Calculated properties

According to r²SCAN, ZnSc2ZrN4 (space group I-4) has a volume of 14.1 Å³ per atom.

According to EAM (force field), CoCuPt8 (space group Cmmm) has a volume of 14.2 Å³ per atom.

At the HSE level, In2Se (space group R-3m) shows a volume of 27.8 Å³ per atom.

According to GGA-PBEsol, K4GaI5 (space group I4) has a bulk modulus of 13 GPa.

According to r²SCAN, W2C (space group I4/mcm) has a lowest optical phonon at the zone centre (negative if imaginary) of 65.87 cm⁻¹.

According to r²SCAN, Ag2Sn (space group Cmcm) has a density of states within about 0.2 eV of the Fermi level of 0.242 states/eV per atom, a Drude plasma energy (mean over directions) of 6.310 eV and a resistivity times mean free path, ρλ (mean over directions) of 14.21 10⁻¹⁶ Ω m².

According to DFT-LDA, MgTiCuZn (space group F-43m) has a density of states within about 0.2 eV of the Fermi level of 0.524 states/eV per atom and a mean Fermi velocity of 4.151 10⁵ m/s.

According to evGW0@r²SCAN, IrLiRb2Br6 (space group P-3m1) has a computed band gap of 4.12 eV.

At the r²SCAN+D3(BJ)-ATM level, MgCa2Si3 (space group R-3m) shows a density of states within about 0.2 eV of the Fermi level of 0.274 states/eV per atom.

According to DFT-LDA, PtNaRbC2 (space group P3m1) has a volume of 21.7 Å³ per atom.

According to HSE, AgZrGe2 (space group P4/nmm) has a shear modulus (Hill average) of 66.83 GPa, a Young's modulus (Hill average) of 168.2 GPa, an elastic constant C11 of 195.7 GPa, an elastic constant C12 of 100.8 GPa, an elastic constant C13 of 74.79 GPa and an elastic constant C33 of 162.7 GPa.

According to BEEF-vdW, ZnAl3Ca (space group I4mm) has a density of states within about 0.2 eV of the Fermi level of 0.201 states/eV per atom.

At the r²SCAN level, GaCuBaGe2 (space group I-4m2) (lattice fixed to that of BaAgGaGe2) shows a computed band gap of 0.00 eV.

At the r²SCAN level, CaAg2Ga3 (space group P6/mmm) shows a density of 6.721 g/cm³, a mean distance to the nearest neighbour of 2.791 Å, a lattice constant a of 5.480 Å, a lattice constant c of 4.417 Å and a mean distance from the Ag site to its 6 nearest neighbours of 2.717 Å.

When NbSrO3 (Pnma) is measured, the volume is 13.07 Å³/atom (diffraction). According to r²SCAN, NbSrO3 (space group P4/mbm) has a volume of 13.1 Å³ per atom.

At the GGA-PBEsol level, orthorhombic TiCdO3 (space group Pnma) shows a highest zone-centre vibration of the computed cell of 764.0 cm⁻¹.